Within HISS, LaTi2Ir3 (space group P4/mmm) is found to have a cell volume per atom of 16.9 Å³/atom.
Mg2ZnS2Te (space group Cmc2_1) was studied in PET-OMAD-S+D3(BJ) (machine-learned potential), where its cell volume per atom equals 23.5 Å³/atom.
Within r2SCAN, SrAl4O7 (space group C2/c) is found to have a cell volume per atom of 13.1 Å³/atom. In the lab, it shows a volume of 13.03 Å³/atom (diffraction).
Within PBEsol, CaCo2SiSb (space group I4mm) ((001)-plane biaxial strain: -1.2%) is found to have a cell volume per atom of 16.5 Å³/atom.
Within r2SCAN, Ti3RuZn2 (space group P4/mmm) is found to have a cell volume per atom of 14.9 Å³/atom.
Within rigid-ion Morse (force field), t-zirconia ((100)-plane biaxial strain: +1%) is found to have a cell volume per atom of 11.1 Å³/atom. In experiments on unstrained ZrO2 (P42/nmc), the volume is 11.13 Å³/atom (diffraction).
Within PBEsol, YScCu2O2Te2 (space group P4mm) is found to have a cell volume per atom of 17.2 Å³/atom.
YNi2B2C (space group I4/mmm) (+1.2% biaxial strain in the (100) plane) was studied in r2SCAN, where its cell volume per atom equals 10.9 Å³/atom.
SrS2 (strontium disulfide) (space group I4/mcm) was studied in r2SCAN, where its cell volume per atom equals 24.0 Å³/atom.
La2Y2O4TeSe (space group Amm2) (+2% biaxial strain in the (001) plane) was studied in PBEsol, where its cell volume per atom equals 19.9 Å³/atom.
RbAgTe (space group P-6m2) was studied in vdW-DF3-opt2, where its cell volume per atom equals 34.1 Å³/atom.
CsNaCd2As2 (space group P-3m1) was studied in r2SCAN, where its cell volume per atom equals 28.2 Å³/atom.
Cd8S6TeSe (space group Pm) was studied in Stillinger-Weber (force field), where its cell volume per atom equals 26.2 Å³/atom.
BeO (beryllium oxide) (space group F-43m) was studied in MACE-MPA-0 (machine-learned potential), where its cell volume per atom equals 7.0 Å³/atom. Experiment gives BeO (P63mc) a volume of 6.90 Å³/atom (diffraction).
Within GAM, MgLaNi2Ge2 (space group P-3m1) is found to have a cell volume per atom of 18.1 Å³/atom.
BaSrBeAs2 (space group Cmc2_1) was studied in PBEsol, where its cell volume per atom equals 27.8 Å³/atom.
Within PBEsol, TiNbWN3 (space group Cm) is found to have a cell volume per atom of 10.0 Å³/atom.
Within LDA, NiAgAl2 (space group Fm-3m) is found to have a cell volume per atom of 13.3 Å³/atom.
Ge2BiSbSe5 (space group Cm) (-1% [100] uniaxial strain) was studied in r2SCAN, where its cell volume per atom equals 27.4 Å³/atom.
Within PET-OMAD-S (machine-learned potential), CsSrAs (space group P4/nmm) is found to have a cell volume per atom of 39.8 Å³/atom.
LaCoNiP2 (space group I-4m2) (+1% biaxial strain in the (001) plane) was studied in PET-OMat-S (machine-learned potential), where its cell volume per atom equals 16.0 Å³/atom.
Within r²SCAN+D4, ordered Hg0.75Zn0.25Te (space group Amm2) is found to have a cell volume per atom of 33.3 Å³/atom.
TiTa4 (space group R-3m) (-3.6% biaxial strain in the (0001) plane) was studied in EAM (force field), where its cell volume per atom equals 17.3 Å³/atom.
Within HSE06, BaIn2 (space group Imma) is found to have a cell volume per atom of 32.6 Å³/atom.
SrSnO3 (space group Cmcm) was studied in rigid-ion Morse (force field), where its cell volume per atom equals 13.3 Å³/atom. Experimentally, SrSnO3 (Pnma) has a volume of 13.07 Å³/atom (diffraction).
Within HSE06, La2CuAl3 (space group P3m1) is found to have a cell volume per atom of 24.0 Å³/atom.
Within PBEsol, Nb2MoRh (space group Fm-3m) is found to have a cell volume per atom of 15.9 Å³/atom.
Within r²SCAN+D3(BJ), black phosphorus (P) (-1.5% [100] uniaxial strain) is found to have a cell volume per atom of 19.4 Å³/atom. As measured, unstrained P (Cmce) has a volume of 19.03 Å³/atom (293 K, diffraction).
Within rMS-RPBEl, TiIrZnCu (space group F-43m) is found to have a cell volume per atom of 13.9 Å³/atom.
LaTi2PdRh (space group I4mm) was studied in MS-B86bl, where its cell volume per atom equals 20.3 Å³/atom.
Within PET-OMat-S (machine-learned potential), CoPtSi2 (space group Pmc21) is found to have a cell volume per atom of 13.5 Å³/atom.
Within r²SCAN+rVV10, HfPdAgAl (space group F-43m) is found to have a cell volume per atom of 16.7 Å³/atom.